Formula  Space group  Case  Method  Remark  Result  experimental value
BrILa  P-6m2, #187  -  PBE+D3(BJ)  -  length of lattice vector a 4.159 Å; cell parameter along the c axis 14.34 Å  -
AlBN2  Pmc21, #26  -  HSE  -  theoretical maximum bandgap in the neighbourhood of the Fermi energy 5.471 eV; theoretical E_LUMO − E_HOMO 5.471 eV  -
GeSi3C  Cm  -  r²SCAN  doubtful: it includes the strain energy of another functional's geometry  E_form 0.24 eV per atom  -
Ge3SSb2Se2Te3  Cm, #8  -  r²SCAN  -  mean separation ⟨d⟩ between selenium and its 2 closest neighbors 2.634 Å; mean separation ⟨d⟩ between sulfur and its 2 closest neighbors 2.695 Å  -
BiSbTe3  R3m, #160  atomically thin sheet, 1 monolayer  PBE+D3(BJ)  -  energy of cleavage 0.46 J/m²  -
zirconium nitride  P-3m1, #164  -  GGA-PBEsol  -  DOS within ~0.4 eV of E_F 0.360 states/eV per atom  -
BInP2  R3m, #160  Ti at the In position (Ti_In), 1/7 substitution  PET-OMat-S (machine-learned potential)  -  energy of substitution -2.45 eV  -
PdPtSi2  P21/m, #11  neutral Si vacancy (V_Si) (site 1 of 2), 32-atom host supercell, chemical potentials taken from the elemental phases  SCAN  doubtful: it includes the strain energy of another functional's geometry  E_f 0.94 eV  -
ZrSnHf2Si4O16  Immm  neutral Si vacancy (site 2 of 2), 24-atom cell, from the pure elements  r2SCAN+rVV10  -  E_f 13.31 eV  -
4H-gold  P63/mmc, #194  (0001)-oriented surface, 4.8 Å thick  GGA-PBE  -  E_vac − E_F 5.50 eV  Au (Fm-3m): work function = 5.1 eV (approximate value)
lithium disilicate  Ccc2, #37  -  LDA  -  length of lattice vector a 5.748 Å; b-axis length 14.55 Å; cell parameter along the c axis 4.736 Å  a = 5.807, b = 14.582, c = 4.773 Å (293 K, diffraction, on the paper's own axes)
Al2IrRh  P4/mmm, #123  (110)-oriented surface, 8.4 Å thick  optB88-vdW  doubtful: it includes the strain energy of another functional's geometry  specific surface energy 1.94 J/m²  -
AlSc3  Pm-3m, #221  (111)-oriented surface, 5.1 Å thick  LDA  -  E_vac − E_F 3.92 eV  -
cobalt antimony sulfide  P213, #198  (001)-oriented surface, 5.8 Å thick  GGA-PBE  -  average nearest-neighbour interatomic distance 2.284 Å; film thickness measured between the outermost atomic centers 4.024 Å; shortest interatomic distance 2.167 Å  -
LaFeSi  P4/nmm  neutral Fe vacancy, 24-atom cell  LAK  -  DOS within ~0.4 eV of E_F 0.793 states/eV per atom  -
W2CoNi  Pmmm  -  LAK  -  DOS within ~0.4 eV of E_F 0.679 states/eV per atom  -
Li2MnO8Ta3  R3m, #160  -  GGA-PBE  -  net magnetic moment μ 0.30 Bohr magnetons per atom  -
B2 AlRu  Pm-3m, #221  Mn at the Ru position (Mn_Ru), 1/16 substitution  GGA-PBE  doubtful  DOS within ~0.4 eV of E_F 0.681 states/eV per atom; net spin magnetic moment per cell 3.086 μ_B; largest on-site spin moment 2.978 μ_B  -
O3-sodium cobalt oxide  -  -  GGA-PBE  doubtful: it includes the strain energy of another functional's geometry  E_form -1.30 eV per atom  -
orthorhombic platinum monogermanide  -  -  GGA-PBE  -  E_form -0.47 eV per atom  formation enthalpy = -91 kJ/mol, or -0.47 eV per atom (by direct synthesis calorimetry)
CaZn2Sb2  P-3m1  (10-11) surface, 6.9 Å film  r²SCAN  -  valence band maximum below the vacuum level 4.45 eV  -
CSi7  P-43m, #215  -  PET-OMAD-S (machine-learned potential)  -  volume per atom 17.2 Å³ per atom  -
CdMg2O4Zn  P3m1, #156  -  LDA  -  volume per atom 12.4 Å³ per atom  -
CrGe2MoTe6  -  atomically thin sheet  GGA-PBE  -  largest on-site spin moment 2.922 μ_B  -
CdLiPt6  P4/mmm, #123  Ni at the Cd position (Ni_Cd), 1/4 substitution  GGA-PBEsol  -  length of lattice vector a 3.882 Å; cell parameter along the c axis 7.782 Å; ⟨d⟩ from the doped site to its 12 NNs 2.727 Å; relative change in volume per atom -1.534 %  -
KLaTi2O6  I-42m  -  GGA-PBEsol  doubtful: it includes the strain energy of another functional's geometry  E_form -3.12 eV per atom  -
L12 In3Y  -  neutral In-on-Y antisite defect (In_Y), cell size N_atoms = 32  r²SCAN  doubtful  DOS within ~0.4 eV of E_F 0.393 states/eV per atom  -
Hg  P6/mmm  (11-20) surface, 8.4 Å film  GGA-PBE  -  E_vac − E_F 3.88 eV  Hg (solid, R-3m): work function = 4.43 eV (polycrystal, 173 K)
infinite-layer CaCuO2  -  -  LAK  -  DOS within ~0.4 eV of E_F 0.168 states/eV per atom  -
AsBiGe2Te5  P3m1, #156  -  rev-vdW-DF2  -  length of lattice vector a 4.238 Å; cell parameter along the c axis 16.98 Å  -
GaInSTe  Pmn21, #31  -  GGA-PBEsol  -  orientationally averaged effective hole mass (harmonic average) 0.359 m0; modulus of rigidity (Hill average) 21.75 GPa; Young's modulus E in the Hill approximation 52.79 GPa; isotropic Poisson ratio (VRH) 0.214; longitudinal wave velocity of the polycrystalline aggregate 3.236 km/s  -
BiSbSe2Te  P2/m, #10  atomically thin sheet, 1 monolayer  LDA  -  E_form -0.15 eV per atom  -